{"compound": "ideal beta-cristobalite germania", "method": "MACE-MPA-0+D3(BJ) (machine-learned potential)", "average volume per atom [Å^3/atom]": 21, "measured": "GeO2 (P42/mnm): volume 9.26 Å³/atom (diffraction)"}
{"compound": "SrY2CoO5", "space_group": "Immm", "system": "no spin", "method": "GGA-PBEsol", "a-axis lattice constant [angstrom]": 3.699, "b [angstrom]": 5.579, "unit-cell parameter c [angstrom]": 10.99, "volumetric mass density [g/cm³]": 5.921, "avg. NN distance rNN [angstrom]": 2.131}
{"compound": "Hf3Ge3N8", "space_group": "R3", "method": "HSE06@PBE", "calculated lowest direct band-gap energy E_dir [eV]": 2.487}
{"compound": "LaNb₂O₈Y", "space_group": "C2, No. 5", "system": "+3.38% shear strain between [001] and [010]", "method": "optB88-vdW", "remark": "doubtful", "directionally averaged hole effective mass (harmonic mean) [m₀]": 1.775}
{"compound": "B2 lithium chloride", "method": "GGA-PBE", "calculated lowest direct band-gap energy E_dir [eV]": 5.173, "measured": "LiCl (NaCl structure, Fm-3m): band gap 9.4 eV"}
{"compound": "sodium octafluoroprotactinate(V)", "space_group": "I4/mmm, No. 139", "system": "+2.4% uniaxial strain along [001], other dimensions held", "method": "GGA-PBEsol", "remark": "without LO-TO splitting", "highest-frequency Γ mode without LO–TO splitting [1/cm]": 527}
{"compound": "ordered HfGe₀.₅Si₀.₅O₄", "space_group": "Cmm2, No. 35", "system": "+3.6% shear strain between [001] and [100]", "method": "GGA-PBE", "CBM effective mass [m₀]": 0.65}
{"compound": "LaBiAl2O6", "space_group": "Imm2", "method": "GGA-PBEsol", "ΔEf [eV per atom]": -2.8}
{"compound": "BiLa₂O₆Ru", "space_group": "R3, No. 146", "method": "SevenNet-0 (machine-learned potential)", "GH [GPa]": 19.00, "E_VRH [GPa]": 53.20, "elastic constant C11 [GPa]": 165.6, "elastic constant C12 [GPa]": 125.8, "elastic constant C13 [GPa]": 80.07, "elastic constant C33 [GPa]": 70.91}
{"compound": "AlN₃ScY", "space_group": "P3m1, No. 156", "system": "on the lattice of ScInAlN3", "method": "GGA-PBEsol", "elastic constant C44 [GPa]": 153.1}
{"compound": "WVC2", "space_group": "Pmm2", "method": "TPSS", "calculated energy gap [eV]": 0.0}
{"compound": "SrCr2P2O10", "space_group": "Fddd", "method": "PBE+U", "magnetization M [μB/atom]": 0.3}
{"compound": "ScGaAl2N4", "space_group": "P-42m", "method": "GGA-PBEsol", "volumetric mass density [g/cm³]": 4.017, "avg. NN distance rNN [angstrom]": 1.938, "a-axis lattice constant [angstrom]": 4.511, "unit-cell parameter c [angstrom]": 4.563, "Sc-site bond length averaged over the 4 nearest neighbours [angstrom]": 2.052}
{"compound": "ordered ZnTe₀.₅S₀.₂₅Se₀.₂₅", "space_group": "Amm2, No. 38", "method": "TASK", "CBM effective mass [m₀]": 0.21}
{"compound": "γ-Ge3N4", "space_group": "Fd-3m", "method": "LDA", "CBM effective mass [m₀]": 0.39}
{"compound": "hcp silver", "system": "+1.5% biaxial strain in the (0001) plane, other dimensions held", "method": "GGA-PBE", "avg. NN distance rNN [angstrom]": 2.954, "minimum distance from Ag to its nearest neighbors [angstrom]": 2.954, "d_max from Ag to its first coordination shell [angstrom]": 2.977}
{"compound": "Fe₂NiPt", "space_group": "Pmm2, No. 25", "system": "-1.5% biaxial strain in the (010) plane", "method": "GGA-PBEsol", "magnetization M [μB/atom]": 1.5}
{"compound": "Ga₂Se₂Te₂Zn", "space_group": "C2, No. 5", "method": "GGA-PBEsol", "ΔEf [eV per atom]": -0.5}
{"compound": "AlGaInO₆Sc", "space_group": "R3, No. 146", "method": "vdW-DF", "remark": "doubtful", "directionally averaged hole effective mass (harmonic mean) [m₀]": 2.314}
{"compound": "rutile iridium oxide", "system": "+1.5% biaxial strain in the (110) plane", "method": "GGA-PBEsol", "DOS within ~0.2 eV of EF [states/eV per atom]": 0.509}
{"compound": "galena (lead(II) sulfide)", "system": "-0.75% biaxial strain in the (001) plane", "method": "optB86b-vdW", "E_strain [meV/atom]": 1.639, "average in-plane stress (tensile positive) [GPa]": -1.225}
{"compound": "AgCu₄Pt", "space_group": "Pm, No. 6", "system": "on the lattice of NiAgCu4", "method": "GGA-PBE", "DOS within ~0.2 eV of EF [states/eV per atom]": 0.305}
{"compound": "cubic F₆InKRb₂", "method": "r²SCAN", "a-axis lattice constant [angstrom]": 9.126, "volumetric mass density [g/cm³]": 3.835, "avg. NN distance rNN [angstrom]": 2.349, "minimum distance from In to its nearest neighbors [angstrom]": 2.076, "d_max from In to its first coordination shell [angstrom]": 2.076, "measured": "a = 9.091 Å (298 K, diffraction)"}
{"compound": "MgSiO3", "space_group": "R32", "system": "-2.4% uniaxial strain along [1-100]", "method": "HSE06@PBE", "calculated energy gap [eV]": 6.9, "measured": "unstrained MgSiO3 (enstatite, Pbca): band gap 8.8 eV (300 K, normal-incidence specular reflectance)"}